Computed values

compound; space group; case; method; remark; result; observed
Br4K2Pd; P4/mmm, no. 123; -; HSE06@PBE; -; calculated minimum direct band gap 2.615 eV; optical gap = 1.82 eV (single crystal, 8 K, optical absorption)
Ba2IrO4; I4/mmm, no. 139; uniaxial strain ε = +1.5% along [100]; MACE-MPA-0 (machine-learned potential); -; "strain-induced change in total energy 0.987 meV/atom; σ (uniaxial, tension positive) 1.288 GPa"; -
Cu4ScY3; Im-3m, no. 229; (001) plane strained biaxially by -3%; PBE; -; "density 6.009 g/cm3; average nearest-neighbor distance 2.941 Å; shortest Y–neighbor distance in the first coordination shell 2.941 Å; maximum first-shell Y–neighbour separation r_max 2.941 Å; strain component in the direction normal to (001) 2.929 %"; -
InLiS2; R3m, no. 160; -; HSE06@PBE; -; calculated energy band gap 1.63 eV; InLiS2 (Pna21): band gap = 3.59 eV (298 K)
Al3Zn; Pm-3m, no. 221; -; SevenNet-l3i5 (machine-learned potential); -; V/N 16.2 Å³ per atom; -
NbCrGe; P-62m; +4.5% uniaxial strain along [0001]; PBEsol; doubtful; density of states within about 0.2 eV of the Fermi energy 0.633 states/eV per atom; -
Ni; Fm-3m; -; LDA; -; V/N 10.0 Å³ per atom; volume = 10.94 Å³/atom (293 K, diffraction)
AlFeLa2O6; Fm-3m, no. 225; -; PBE; not the ground state; largest on-site spin moment 0.877 μB; -
CaCuF6V; P-31c, no. 163; -; PBE+U; -; net magnetic moment μ 0.22 μB/atom; -
Se6Sn2Ti; -; nanosheet, uniaxial Δa/a0 = +3% at fixed transverse dimensions, with a the shortest lattice vector; HSE06; -; electron affinity (EA) 5.58 eV; -
tetragonal O3SrZr; -; (001) plane strained biaxially by -1.2%; PBEsol; -; V/N 13.5 Å³ per atom; unstrained O3SrZr (Pnma): volume = 13.79 Å³/atom (diffraction)
F3LiMg; Pm-3m, no. 221; -; PBEsol; -; calculated energy band gap 5.93 eV; -
Hf2ZrTiN4Br4; -; sheet, +2.25% biaxial strain in its plane; LDA; -; "strain-induced change in total energy 12.62 meV/atom; avg. in-plane σ2D (tension > 0) 3.938 N/m"; -
CsInMoO8W; P3m1, no. 156; -; PBE; -; "density 4.206 g/cm3; average nearest-neighbor distance 1.940 Å; lattice constant a 5.945 Å; cell length c 8.457 Å; In-site bond length averaged over the 6 nearest neighbours 2.157 Å"; -
TlPbI3; Pm-3m; at 6 GPa; rVV10; -; V/N 40.7 Å³ per atom; TlPbI3 (Cmcm) at ambient pressure: volume = 40.81 Å³/atom (diffraction)
GeO6Zr2; P-3m1, no. 164; keeping the Zr2NbO6 lattice; PBE; -; "average nearest-neighbor distance 2.145 Å; Ge-site bond length averaged over the 8 nearest neighbours 2.139 Å"; -
CoPdSe2; R-3m, no. 166; (0001) plane strained biaxially by +1.2%; PBE; -; V/N 18.9 Å³ per atom; -
rock-salt CdTe; -; -; PBEsol; -; V/N 27.1 Å³ per atom; CdTe (F-43m): volume = 34.01 Å³/atom (diffraction)
CuAu-I-type AsGa2Sb; -; -; PBE; -; calculated energy band gap 0.00 eV; GaAs0.5Sb0.5 (alloy, F-43m): band gap = 0.81 eV
Ge2OTeZr2; P4mm, no. 99; -; PBE; -; V/N 18.9 Å³ per atom; -
Hg3SeTe2; P3m1, no. 156; -; B3PW91; -; calculated energy band gap 0.00 eV; -
Heusler Co2SnTi; Fm-3m, no. 225; -; vdW-DF-C09; -; ΔHf -0.39 eV per atom; formation enthalpy = -154 kJ/mol (powder, 298 K, high-temperature direct synthesis calorimetry)
HfPtSe2Te2; P2/m; at 4 GPa; LDA; -; density of states within about 0.2 eV of the Fermi energy 0.311 states/eV per atom; -
B4CrHf5Ru10; P4/m, no. 83; -; PBE; -; V/N 13.6 Å³ per atom; -
cubic perovskite BaNbO3; -; -; r2SCAN; -; "VRH Poisson's ratio 0.276; polycrystalline longitudinal sound velocity 6.856 km s⁻¹; transverse acoustic velocity vT in polycrystalline form 3.811 km s⁻¹; θD^el 527.1 K"; -
PtSSe; -; nanosheet; PBE; without LO-TO splitting; highest optical phonon frequency at Γ 310 cm-1; -
Zr3TaC4; R-3m; -; PET-OMat-S (machine-learned potential); -; "c44 186.8 GPa; VRH Poisson's ratio 0.208; polycrystalline longitudinal sound velocity 7.504 km s⁻¹; transverse acoustic velocity vT in polycrystalline form 4.557 km s⁻¹; θD^el 645.4 K"; -
Cd4Mg3O7; R3m, no. 160; -; MACE-MPA-0 (machine-learned potential); -; bulk modulus K 91 GPa; -
Al3PAs2; Cmc21; +3% uniaxial strain along [010]; PET-OMat-S (machine-learned potential); -; V/N 22.9 Å³ per atom; -
alpha-N4Si3; -; -2.4% (0001) biaxial strain, out-of-plane dimension fixed; PBE0@PBE; -; calculated energy band gap 7.16 eV; unstrained N4Si3 (P31c): optical gap = 5.6 eV (powder, diffuse reflectance edge)
Fe3Co2Ni; P4/mmm; -; PET-OMat-S (machine-learned potential); -; bulk modulus K 164 GPa; -
Al3C4Ti2; P63/mmc, no. 194; keeping the Zr2Al3C4 lattice; r2SCAN; -; density of states within about 0.4 eV of the Fermi energy 0.178 states/eV per atom; -